Computed values

tetragonal MgScS2I [I-4m2, tetragonal], in the MgScSe2I lattice
functional: GW (G0W0@PBE)
calculated bandgap energy: 3.4 eV

monoclinic W3GeSi5 [Cm, monoclinic], under +3% shear between [001] and [010]
functional: PBEsol
remark: doubtful
DOS within ~0.2 eV of EF: 0.121 states/eV per atom

monoclinic niobium diantimonide (NbSb2) [C2/m, monoclinic], under biaxial strain of -3.6% in the (010) plane
functional: PBE
cell volume per atom: 22 Å³/atom
experiment: unstrained NbSb2 (C2/m): volume 22.25 Å³/atom (130 K, diffraction)

ScYGaN3 [P3m1]
functional: PET-OMAD-S (machine-learned potential)
remark: without LO-TO splitting
highest optical phonon frequency at Γ: 627 cm⁻¹